First-principles data

## LiZnP (space group P4/nmm)
DFT-HSE06 results
theoretical energy band gap: 1.7 eV
experiment: LiZnP (F-43m): band gap = 2.04 eV (optical measurement at room temperature)

## SrHfP2O8 (space group C2/m)
DFT-PBEsol results
formation energy per atom: -2.9 eV atom⁻¹